Computed values

We ran MS2 on ordered Sn0.5Si0.5O2 [Cmmm] (applied [100]–[010] shear of +6.75%) and found that its theoretical lowest direct band-gap energy E_dir is 2.623 eV.
When ordered Al0.75Sc0.125In0.125N [R-3m] is calculated with DFT-PBE, the theoretical band-gap energy is 1.36 eV.
We ran DFT-PBEsol on MnTe [I-4m2] (under 3 GPa) and found that its magnetic moment is 0.00 μB/atom.
We ran hybrid DFT (HSE06) on TiTaO4 [P-421m] (-0.75% biaxial strain in the (001) plane) and found that its highest spin moment of any atom is 0.860 Bohr magnetons.
When tetragonal TiBaO3 (+2.4% (100) biaxial strain) is calculated with DFT-PBE, the theoretical lowest direct band-gap energy E_dir is 2.349 eV. Measurements on unstrained TiBaO3 (P4mm) find a smallest direct gap of 3.05 eV (298 K, optical absorption).
We ran vdW-DF-cx on AlCu [P4/mmm] and found that its cell volume per atom is 13.4 Å³/atom. Experimentally, AlCu (C2/m) has a volume of 14.03 Å³/atom (diffraction).
We ran PET-OMat-S (machine-learned potential) on Al9WTi2 [P4/mmm] and found that its elastic tensor component C44 is 75.69 GPa.
When Al [Im-3m] is calculated with EAM (force field), the ΔE vs. FCC is 105.5 meV per atom.
When CdHgPtGd [F-43m] is calculated with SevenNet-l3i5 (machine-learned potential), the B_0 is 75 GPa.
We ran DFT-PBE on Cd3SeTe2 [I-4m2] (-2.4% [100] uniaxial strain) and found that its theoretical band-gap energy is 0.34 eV.
When Pb2TiSnO6 [I4/m] is calculated with WC, the theoretical lowest direct band-gap energy E_dir is 2.290 eV.
We ran HSE06@PBE on ordered Al0.25Ga0.75P [P-43m] (+2.4% (001) biaxial strain, out-of-plane dimension fixed) and found that its theoretical band-gap energy is 2.11 eV.
We ran DFT-PBEsol on ordered Sc0.5In0.5N [R-3m] (-1.6% (0001) biaxial strain) and found that its frequency of the lowest Γ-point optical mode (negative values denote imaginary frequencies) is 138.2 cm^-1 and its mean high-frequency relative permittivity is 8.960.
We ran HSEsol on ordered Ba0.5Ca0.5TiO3 [P4/mmm] and found that its theoretical lowest direct band-gap energy E_dir is 3.505 eV.
We ran PET-OMat-S (machine-learned potential) on ordered Ba0.5Sr0.5VO3 [P4/mmm] (remark: without LO-TO splitting) and found that its highest Γ-point phonon frequency is 496 cm^-1.
When PbGe9 [R3m] is calculated with WC, the cell volume per atom is 25.2 Å³/atom.
When rhombohedral Bi2Se3 [R-3m] (+3% biaxial strain in the (0001) plane, other dimensions held) is calculated with PBE0, the theoretical band-gap energy is 1.09 eV. When unstrained Bi2Se3 (tetradymite, R-3m) is measured, the band gap is 0.27 eV (298 K).
We ran DFT (r2SCAN) on AlCoRuTa [P4mm] and found that its N(E) within ~0.2 eV of E_F is 0.500 states/eV per atom, its Fermi-surface average of v_F is 3.436 10⁵ m/s, its shear modulus (VRH average) is 101.9 GPa, its Young's modulus E in the Hill approximation is 265.5 GPa, its elastic tensor component C11 is 343.1 GPa and its elastic tensor component C12 is 187.9 GPa.
When AgGaSeTe [Cm] (-2.4% uniaxial strain along [001], other dimensions held) is calculated with DFT-PBEsol, the theoretical band-gap energy is 0.00 eV.
When ZnMg2O3 [C2/m] (-1.5% (001) biaxial strain) is calculated with DFT-PBE, the longest center-to-vertex distance in the O coordination polyhedron is 2.168 Å and the lattice strain Δd/d_0 of the (001) planes is 0.878 %.
We ran DFT (LDA) on Ni2STe [R3m] (-3.6% biaxial strain in the (0001) plane, other dimensions held) and found that its N(E) within ~0.2 eV of E_F is 0.515 states/eV per atom, its Fermi-surface average of v_F is 5.989 10⁵ m/s, its energy relative to the unstrained structure is 37.02 meV per atom and its mean in-plane stress σ_∥ (positive = tensile) is -10.70 GPa.
We ran DFT (LDA) on GaNaS2 [P-6m2] and found that its N(E) within ~0.2 eV of E_F is 0.552 states/eV per atom.
We ran PET-OMAD-S (machine-learned potential) on rutile TiO2 (remark: without LO-TO splitting) and found that its highest Γ-point phonon frequency is 783 cm^-1. In experiments on it, the highest zone-centre phonon is 826 cm⁻¹ (rutile, single crystal, B2g mode).
When IrSe2 [P-3m1] (+2.4% (0001) biaxial strain) is calculated with DFT (LDA), the density of states at the Fermi energy is 0.628 states/eV per atom, the Fermi-surface average of v_F is 4.104 10⁵ m/s, the energy relative to the unstrained structure is 14.28 meV per atom and the mean in-plane stress σ_∥ (positive = tensile) is 4.951 GPa.